Simulation summary

Q: What does r²SCAN+U give for Li<sub>4</sub>Co<sub>3</sub>Mn(PO<sub>4</sub>)<sub>4</sub> (Pm, monoclinic)?
A: The O vacancy formation energy E<sub>vac</sub> at the surface is 4.41 eV.

Task: estimate the r2SCAN result for Nb<sub>13</sub>V<sub>26</sub>C<sub>26</sub>O (R-3, rhombohedral) (non-spin-polarized).
Answer: atomic volume 11.0 Å3/atom

Task: estimate the r2SCAN result for the (061) surface of Y2Ni2In (Cmmm) (no spin).
Answer: electron work function 3.47 eV

Task: estimate the r²SCAN+rVV10 result for ScHf4N5 (R-3m).
Answer: magnetization M 0.00 μ_B/atom

Q: What does r2SCAN give for SrRhPtSn2 (P4/nmm)?
A: The formation energy from the elements is -0.80 eV/atom.

As measured, Mg2Mo3O8 (P63mc) has a volume of 10.93 Å³/atom (293 K, diffraction).
Task: estimate the HSE06 result for majindeite (Mg<sub>2</sub>Mo<sub>3</sub>O<sub>8</sub>).
Answer: atomic volume 10.9 Å3/atom

Task: estimate the r2SCAN result for Y<sub>5</sub>Ir<sub>2</sub>Au (I4/mcm, tetragonal).
Answer: magnetization M 0.00 μ_B/atom

Q: What does the study of a defect (r²SCAN, against HSE06's band edges) give for the Al<sub>i</sub> defect in In<sub>4</sub>GeS<sub>4</sub> (Pa-3, cubic)?
A: The defect formation energy at mid-gap under the most favorable growth conditions is 0.83 eV and the formation energy of the interstitial with the Fermi level at midgap, referenced to the pure element is -0.32 eV.